Formula	Symmetry	Case	Functional	Result	expt.
B2 CsI	-	at 4 GPa	r²SCAN	melting temperature 1970 K	CsI (Pm-3m) at ambient pressure: melting point = 621 °C (Tl-activated)
B20 RuGe	P2_13	at 3 GPa	r²SCAN	melting temperature 1695 K	RuGe (P213) at ambient pressure: melting point = 1783 K (differential thermal analysis)
rhombohedral TlBiS2	R-3m	at 1 GPa	r²SCAN	melting temperature 1129 K	TlBiS2 (R-3m) at ambient pressure: melting point = 740 °C
galena (PbS)	-	at 4 GPa	GGA-PBEsol	melting temperature 1595 K	PbS (galena, Fm-3m) at ambient pressure: melting point = 1112 °C
rock-salt SrO	Fm-3m	-	r²SCAN	melting temperature 2689 K; isotropic Poisson ratio (VRH) 0.236; speed of sound (longitudinal, polycrystalline) 5.902 km s⁻¹; shear sound speed (polycrystalline) 3.469 km s⁻¹; elastic Debye temperature θ_D 442.8 K	melting point = 2665 °C, or 2938 K (B1), Poisson's ratio = 0.235 (isotropic average of measured elastic constants), longitudinal speed of sound = 5.674 km/s (300 K, Hill average of single-crystal elastic constants), transverse speed of sound = 3.43 km/s (rock salt, polycrystal), Debye temperature = 438.5 K (rock salt, 296 K, from elastic constants, Hill average of single-crystal elastic constants, ultrasonic pulse)
CsCl-type IrGa	-	-	r²SCAN	melting temperature 1517 K	-
rock-salt BaS	Fm-3m	-	r²SCAN	melting temperature 2373 K	melting point = 2502 K
B20 CoSi	-	-	r²SCAN	melting temperature 1941 K	melting point = 1460 °C (B20)
rock-salt LiCl	Fm-3m	-	r²SCAN	melting temperature 800.2 K	melting point = 620 °C
tetragonal RbInTe2	I4/mcm	-	r²SCAN	melting temperature 933.7 K	-
rutile MgF2	-	at 7.5 GPa	r²SCAN	melting temperature 1851 K	MgF2 (P42/mnm) at ambient pressure: melting point = 1528 K